First-principles data

zinc gallium sulfide (space group Ama2, #40) was studied in PET-OMAD-S (machine-learned potential), where its energy relative to the ordered I$\bar{4}$ structure equals 19.35 meV per atom.
hexagonal Gd2O3 (space group P-3m1) was studied in HSEsol, where its maximum local spin moment equals 6.842 μ_B.
In$_{2}$Ga$_{2}$AlAs$_{5}$ (space group Cm, #8) (+0.5% strain applied along the [001] axis) was studied in PBE+D3(BJ), where its calculated E$_{gap}$ equals 0.22 eV.
Within LDA, Ga$_{2}$AlN$_{3}$ (space group P3m1, #156) (shear strain of +6.75% between the [1$\bar{1}$00] and [0001] directions) is found to have a calculated E$_{gap}$ of 2.10 eV. Measurements on Ga2AlN3 (alloy, P63mc) find a band gap of 4.09 eV (film, photoluminescence peak).
Within LDA, CoNiSi$_{4}$ (space group R$\bar{3}$m, #166) is found to have a density of states N(E) averaged over approximately E$_{F}$ ± 0.4 eV of 0.205 states/eV per atom.
antifluorite dimagnesium stannide (fixed Mg$_{2}$Pb cell) was studied in HSE06 (remark: doubtful: the gap is so narrow that the bands may be crossed or inverted), where its calculated E$_{gap}$ equals 0.11 eV. Measurements on unstrained Mg2Sn (antifluorite, Fm-3m) find a band gap of 0.36 eV (0 K).
Within PET-MAD-S 1.6 (machine-learned potential), La2NP (space group R-3m) is found to have a cell volume per atom of 22.0 Å^3/atom.
Within r2SCAN, SnO2 (space group P6222) is found to have a density of 3.670 g/cm3, a mean NN distance of 1.925 Å, a lattice parameter a of 5.990 Å, a cell length c of 6.584 Å and a shortest Sn–X distance (X any atom) of 1.925 Å. As measured, SnO2 (tetragonal, P42/mnm) has a density of 7 g/cm³.